{"formula": "AgAl3S5", "sg": "P2_1, no. 4", "xc": "r2SCAN+rVV10", "cell volume per atom [Å³ per atom]": 21}
{"formula": "Ta4AlC3", "sg": "P63/mmc", "experimental value": "volume 12.64 Å³/atom (293 K, diffraction)", "xc": "PBE", "cell volume per atom [Å³ per atom]": 13}
{"formula": "Li2Ba2BeAs4", "sg": "Ibam", "xc": "r2SCAN+rVV10", "cell volume per atom [Å³ per atom]": 22}
{"formula": "AgCd", "sg": "P2_13, no. 198", "case": "spin polarisation off", "experimental value": "AgCd (Pm-3m): volume 18.46 Å³/atom (diffraction)", "xc": "r²SCAN", "cell volume per atom [Å³ per atom]": 19}
{"formula": "Rb2PbCl4", "sg": "I4/mmm, no. 139", "xc": "r2SCAN+rVV10", "cell volume per atom [Å³ per atom]": 37}
{"formula": "YPt3B", "sg": "P-6m2, no. 187", "xc": "r²SCAN", "cell volume per atom [Å³ per atom]": 16}
{"formula": "Rb3SbO2Cl4", "sg": "P4/mbm", "xc": "r2SCAN+rVV10", "cell volume per atom [Å³ per atom]": 24}
{"formula": "2H-CdI2", "experimental value": "CdI2 (P3m1): volume 35.47 Å³/atom (diffraction)", "xc": "HSE06+D3", "cell volume per atom [Å³ per atom]": 34}
{"formula": "IBr", "sg": "Cmcm, no. 63", "xc": "r2SCAN+rVV10", "cell volume per atom [Å³ per atom]": 36}
{"formula": "ScZrTaB6", "sg": "P-6m2, no. 187", "xc": "r²SCAN", "cell volume per atom [Å³ per atom]": 10}
{"formula": "MgRhBe", "sg": "Pnma, no. 62", "xc": "PBE", "cell volume per atom [Å³ per atom]": 14}
{"formula": "HfPtAl", "sg": "P-62m, no. 189", "xc": "r²SCAN", "cell volume per atom [Å³ per atom]": 17}
{"formula": "Ni6MnO8", "sg": "Cm, no. 8", "experimental value": "Ni6MnO8 (Fm-3m): volume 9.60 Å³/atom (diffraction)", "xc": "r2SCAN+U", "cell volume per atom [Å³ per atom]": 10}
{"formula": "Na2B3O", "sg": "Cmcm", "xc": "r2SCAN+rVV10", "cell volume per atom [Å³ per atom]": 11}
{"formula": "LiTc", "sg": "P-6m2, no. 187", "case": "spin polarisation off", "xc": "r²SCAN", "cell volume per atom [Å³ per atom]": 15}
{"formula": "Rb2AgP", "sg": "Cmcm, no. 63", "xc": "r2SCAN+rVV10", "cell volume per atom [Å³ per atom]": 30}